Computed values

Formula, Space group, Theory, Average volume per atom [A^3/atom], experiment
Hf2 N2 Se1, #164, PBEsol, 14.7, -
In2O3, C2/m, SevenNet-0 (machine-learned potential), 13.8, In2O3 (R-3c): volume = 12.61 Å³/atom (diffraction)
F6 Sr1 Te1, #12, r²SCAN, 22.6, -
Cl1 F2 Ge1 K1, #11, r²SCAN, 22.3, -
Ag3 Bi2 Cs1 Rb2, #166, HSE06, 37.3, -
Li4 S6 Si1 Sn1, #1, PBEsol, 20.4, -
Cd1 F4 Ni1, #65, HSE06, 13.3, -
Zr2SnTiTe8, C2/m, r2SCAN+D3(BJ), 31.5, -
Ba1 O8 P2 Se1, #12, SG4, 13.9, -
Al3 Hf1 Sc1 Zr1, #44, PBEsol, 18.6, -
Cu4 Ge1 S8 Si1 Zn2, #5, PET-OMAD-S (machine-learned potential), 17.9, -
Ba1 O6 Pb1 Sn1 Ti1, #47, PBEsol+U, 13.2, -